First-principles data

crystal & symmetry & case & functional & remark & result & measured \\
\hline
CrCdKBr$_6$ & P312, No. 149 & -0.5% biaxial strain in the (0001) plane & SCAN & - & maximum local spin moment 2.960 μ_B & - \\
BiMnKCl$_6$ & P312, No. 149 & spins ferromagnetic & HSE06 & - & maximum local spin moment 4.577 μ_B & - \\
Mg2MoInO6 & R3 & +2% biaxial strain in the (0001) plane & LDA & - & maximum local spin moment 0.686 μ_B & - \\
HfTa2VO8 & C222 & - & HSE06 & - & maximum local spin moment 2.571 μ_B & - \\
Y2CoWO6 & R-3 & spins ferromagnetic & r2SCAN-L & - & maximum local spin moment 1.910 μ_B & - \\
CuFe2IO6 & R3 & on the lattice of CuNi2IO6 & HSE06 & - & maximum local spin moment 4.098 μ_B & - \\
C10H14N4NiO10 & P-1 & - & r2SCAN+rVV10 & - & maximum local spin moment 1.677 μ_B & - \\
schneiderhöhnite (Fe$_4$As$_5$O$_{13}$) & - & - & HSE06 & not the ground state & maximum local spin moment 4.176 μ_B & - \\
NiPtCo$_3$Ru$_5$ & P4mm, No. 99 & on the lattice of Fe5Co3PtNi & PBEsol & - & maximum local spin moment 0.957 μ_B & - \\
VCoSc$_2$O$_6$ & R3, No. 146 & - & PBEsol & - & maximum local spin moment 2.168 μ_B & - \\
eriochalcite (H$_4$CuO$_2$Cl$_2$) & - & at 2.5 GPa & PBEsol0 & - & maximum local spin moment 0.725 μ_B & - \\
MnK$_3$O$_4$ & I$\bar{4}$2m, No. 121 & - & r2SCAN & - & maximum local spin moment 1.701 μ_B & - \\
Ba2LaCr3O8 & P4/mmm & - & PBE+U & - & maximum local spin moment 2.850 μ_B & - \\
SnFeBiSrO$_6$ & R3, No. 146 & on the lattice of SrBiFeTiO6 & MS2 & - & maximum local spin moment 0.972 μ_B & - \\
VRb$_2$I$_5$Br & I4mm, No. 107 & - & PBEsol & - & maximum local spin moment 1.239 μ_B & - \\
MnB2SiO6 & R-3 & - & HSE06 & - & maximum local spin moment 4.631 μ_B & - \\
VW$_3$Se$_8$ & P$\bar{6}$m2, No. 187 & - & HSE06 & - & maximum local spin moment 1.284 μ_B & - \\
GaIrV$_3$Te$_8$ & R3m, No. 160 & - & HSE06 & - & maximum local spin moment 1.181 μ_B & - \\
CoZnSe$_2$ & P$\bar{4}$m2, No. 115 & - & HSE06 & not the ground state & maximum local spin moment 2.589 μ_B & - \\
CoFCl & P2$_1$/m, No. 11 & spins parallel & LDA & - & maximum local spin moment 2.494 μ_B & - \\
VZr$_2$S$_4$Se$_2$ & P3m1, No. 156 & - & r2SCAN+D3(BJ) & - & maximum local spin moment 1.213 μ_B & - \\
Cu2SnSiF12 & P-1 & - & BEEF-vdW & - & maximum local spin moment 0.779 μ_B & - \\
NiScO$_3$ & Pnma, No. 62 & spins ferromagnetic & PBEsol & - & maximum local spin moment 0.674 μ_B & - \\
ZrV2O6 & Cm & spins up-up-down & r2SCAN & - & maximum local spin moment 1.022 μ_B; ΔE vs. the state converged from a ferromagnetic initial guess 26.35 meV per V atom & - \\
NbTaCrN$_3$ & P3m1, No. 156 & - & HSE06 & - & maximum local spin moment 2.559 μ_B & - \\
PdMnP & Pmmn, No. 59 & spins parallel & LDA & - & maximum local spin moment 1.603 μ_B & - \\
Bi$_2$MgEu & I4/mmm, No. 139 & - & r2SCAN & - & maximum local spin moment 6.548 μ_B & - \\
CuCr4AlSe8 & F-43m & +2% uniaxial strain along [110] & mBJ & - & maximum local spin moment 2.856 μ_B & - \\
Ga$_2$MnSr$_2$O$_6$ & R$\bar{3}$m, No. 166 & at 5 GPa & HSE06 & - & maximum local spin moment 3.126 μ_B & - \\
C4H12CuN2O4 & P21/c & at 0.5 GPa & r2SCAN+D3(BJ) & - & maximum local spin moment 0.648 μ_B & - \\
Mo$_3$Ni$_2$O$_8$ & P6$_3$mc, No. 186 & +2% biaxial strain in the (0001) plane & HSE06 & doubtful: a label or description may not fit the structure that was computed & maximum local spin moment 1.725 μ_B & unstrained Mo3Ni2O8 (hexagonal, polar honeycomb M2Mo3O8 type, P63mc): ordered moment = 1.47 μB (single crystal, for Ni, 2 K, single-crystal neutron diffraction) \\
Co$_6$W & I4/mmm, No. 139 & - & PBEsol+SOC & - & maximum local spin moment 1.668 μ_B; magnitude of the largest atomic orbital magnetic moment 0.070 μ_B & - \\